First-principles data

Calculations on Ga4Bi3Sb [P-43m, No. 215] with PBEsol yield an atomic volume of 30.9 Å³ per atom.
With PET-MAD-S 1.6 (machine-learned potential), we obtain for Mg2RhAl2In [C2/m, No. 12] a K_0 of 84 GPa.
Calculations on β-Cr2N [P-31m] with SCAN+rVV10 yield an atomic volume of 9.5 Å³ per atom. Measurements on Cr2N (P-31m) find a volume of 9.97 Å³/atom (diffraction).
With SevenNet-0 (machine-learned potential), we obtain for Mg2Sc2Cu [I4/mmm, No. 139] (-0.5% uniaxial strain along [100]) an atomic volume of 21.2 Å³ per atom.
Calculations on Na2CsNbO4 [I-42m] (on the lattice of Na2TlNbO4) with GAM yield a calculated minimum direct energy gap of 3.962 eV.
With r2SCAN, we obtain for Ag2Cu2TiTe4 [I-42m] (+0.75% biaxial strain in the (001) plane) an atomic volume of 26.8 Å³ per atom.
With optB88-vdW, we obtain for HfZrTiSSe5 [P1] an atomic volume of 24.4 Å³ per atom.
Calculations on WAl [P4/nmm, No. 129] with HSE06 (remark: without LO-TO splitting) yield a highest phonon wavenumber at q = 0 (without LO–TO splitting) of 378 cm^-1.
Calculations on Zn3Ga3SbAs2S3 [Cm, No. 8] with SCAN+rVV10 yield an orientationally averaged effective hole mass (harmonic average) of 0.159 m0.
With SevenNet-0 (machine-learned potential), we obtain for YZnNiGe2 [I-4m2, No. 119] a heat of formation of -0.55 eV atom⁻¹.
With r2SCAN+D3(BJ), we obtain for ZrSSe [P3m1, No. 156] (at 1.5 GPa) an atomic volume of 23.1 Å³ per atom.
With PET-MAD-S 1.6 (machine-learned potential), we obtain for scheelite-type hafnium orthosilicate [I41/a, No. 88] an isotropic average of the lattice thermal conductivity tensor at room temperature of 14.83 W/m·K, a κ_L (⊥ c, 300 K) of 17.43 W/m·K, a c-axis κ_lat at room temperature of 9.621 W/m·K and an isotropic average of the lattice thermal conductivity tensor at room temperature in the absence of isotopic disorder of 14.93 W/m·K. As measured, HfSiO4 (I41/amd) has a thermal conductivity of 13.3 W/(m K) (polycrystal, 97.6% dense, 303 K, laser flash and hot disk).
Calculations on half-Heusler YNiSb with PBEsol yield a calculated minimum direct energy gap of 1.266 eV.
Calculations on V2Al3 [C2/m, No. 12] (+1% uniaxial strain along [001]) with HSE06 yield an atomic volume of 14.3 Å³ per atom.
With HSE06, we obtain for W2CrSi2C5 [P3m1, No. 156] (on the lattice of W2HfSi2C5) a total magnetic moment per atom of 0.27 μB/atom.
Calculations on Cd4SeS3 [P-43m] with HSE06 yield a calculated band-gap energy of 1.92 eV.